Simulation summary

## InGaB$_2$N$_4$ (I$\bar{4}$2m), pressure: 1.5 GPa
DFT (r2SCAN) results
average volume per atom: 9 Å³ per atom

## MoRh$_2$Cu (I4/mmm)
optB86b-vdW results
average volume per atom: 14 Å³ per atom

## LaPt$_2$ZnAg (F222)
HSE12 results
average volume per atom: 20 Å³ per atom

## YScIn$_2$N$_4$ (P4/mmm), biaxially strained by +3.6% in the (001) plane
DFT (r2SCAN) results
average volume per atom: 14 Å³ per atom

## Ba$_2$In$_3$Ge (R$\bar{3}$m)
DFT-PBEsol results
average volume per atom: 28 Å³ per atom

## Ti2CuPdGa2 (P-6m2)
vdW-DF3-opt1 results
average volume per atom: 15 Å³ per atom

## ZnCdSn3O8 (Cm), +1% uniaxial strain along [010]
PBEsol+D3(BJ) results
average volume per atom: 13 Å³ per atom

## Cd$_5$Sn$_3$Se$_8$ (R$\bar{3}$m)
DFT (r2SCAN) results
average volume per atom: 25 Å³ per atom

## CaMgVI$_6$ (P312), biaxially strained by -1% in the (0001) plane
rVV10 results
average volume per atom: 35 Å³ per atom

## Zr4TiVN6 (P3m1)
SevenNet-0 (machine-learned potential) results
average volume per atom: 11 Å³ per atom

## scheelite-type HfGeO$_4$, uniaxial [100] strain of +1.2%
DFT-PBEsol results
average volume per atom: 10 Å³ per atom
experiment: unstrained HfGeO4 (I41/a): volume 10.34 Å³/atom (diffraction)

## GaAsSSe$_3$ (P1)
AM05 results
average volume per atom: 27 Å³ per atom